orthorhombic caesium lead bromide (space group Pnma) was studied in rev-vdW-DF2 (remark: it relaxed far from the starting structure), where its elastic constant C33 equals 16.7 GPa, its elastic constant C44 equals 5.8 GPa and its elastic constant C66 equals 7.3 GPa.
Within B3LYP, Heusler Ru2MnGa (space group Fm-3m) is found to have a volume of 14 Å³/atom.
Within r2SCAN, CuH (space group P63mc) is found to have an elastic constant C66 of 36.6 GPa.
cadmium dichloride (space group R-3m) was studied in PBEsol, harmonic, on the crystal relaxed again in that (remark: relaxed again to a c axis 7% longer than its ground state's; without LO-TO splitting), where its highest zone-center phonon frequency equals 217 cm-1.
NaSc(SeO3)2 (space group Pnma) was studied in r2SCAN+D3, where its formation energy equals -1.9 eV/atom.
Within B3LYP, perovskite potassium trifluoromagnesate (space group Pm-3m) (remark: the highest polar mode's) is found to have a TO phonon at Γ of 432 cm⁻¹.
Within PBEsol, at 300 K with vibrations, on the crystal relaxed again in that, tetragonal barium tungsten oxide is found to have a volume of 17 Å³/atom.
antifluorite sodium monosulfide was studied in r2SCAN0, where its calculated band gap equals 4.5 eV.
Experiment gives SnSe (Pnma) a formation enthalpy of -88.7 kJ/mol (298.15 K). alpha-stannous selenide (space group Pnma) was studied in PBEsol, where its formation energy equals -0.4 eV/atom.
In experiments on Cs2W3O9(TeO3) (P63), a = 7.328, c = 12.408 Å (296 K, diffraction). Cs2W3O9(TeO3) (space group P6_3) was studied in r2SCAN, where its lattice constant a equals 7.337 Å and its lattice constant c equals 12.553 Å.
Experiment gives NbNi3 (Pmmn) a volume of 12.44 Å³/atom (diffraction). Within rev-vdW-DF2, NbNi3 (space group Pmmn) is found to have a volume of 12 Å³/atom.
Within PBE+U, BiMn2O5 (space group Pbam) is found to have a static dielectric constant of 28.
Within G0W0 from r2SCAN, MgFe2O4 (space group Imma) (on the r2SCAN+U structure) is found to have a calculated band gap of 2.2 eV.
Bi3(TeO6)(BO3) (space group P6_3) was studied in PBE, where its formation energy equals -1.4 eV/atom.
In experiments on PbMoO4 (I41/a), a = 5.435, c = 12.11 Å (wulfenite). wulfenite (lead molybdenum oxide) was studied in vdW-DF3-opt2, where its lattice constant a equals 5.455 Å and its lattice constant c equals 12.083 Å.
Within PBE0, Ti4Ni2O (space group Fd-3m) is found to have a spin moment of Ti of 0.58 μB and a spin moment of Ni of 0.63 μB.
When EuOs4Sb12 (Im-3) is measured, a = 9.325 Å (single crystal, 296 K, single-crystal X-ray diffraction). skutterudite EuOs4Sb12 was studied in r2SCAN+rVV10, where its lattice constant a equals 9.336 Å.
When BaMn2P2 (I4/mmm) is measured, the volume is 21.29 Å³/atom (diffraction). Within PBE0, BaMn2P2 (space group I4/mmm) is found to have a volume of 22 Å³/atom.
Within LAK, Sc5Si3 (space group P63/mcm) is found to have a volume of 20 Å³/atom.
Within HSEsol, Rb2Zn3(SeO3)4 (space group P2_1/c) is found to have a calculated least direct gap of 5.69 eV.
Li2Mo2O5(SeO3)2 (space group Pmn21) was studied in LDA, where its lattice constant a equals 8.132 Å, its lattice constant b equals 16.302 Å and its lattice constant c equals 18.811 Å.
Measurements on Be2B (Fm-3m) find a formation enthalpy of -16.7 kcal/mol (298 K). Within r2SCAN, antifluorite Be2B (space group Fm-3m) is found to have a formation energy of 0.1 eV/atom.
Experimentally, ZrCl2 (R3m) has a = 3.382, c = 19.378 Å (3-layer polytype, single crystal, single-crystal X-ray diffraction). Within B3LYP, 3R-zirconium(II) chloride (space group R3m) (remark: it relaxed far from the starting structure) is found to have a lattice constant a of 3.449 Å and a lattice constant c of 29.159 Å.
Experimentally, Cu3Sn (ε) has a formation enthalpy of -0.085 eV/atom (298 K). epsilon-Cu3Sn (space group Cmcm) was studied in HSEsol, where its formation energy equals -0.1 eV/atom.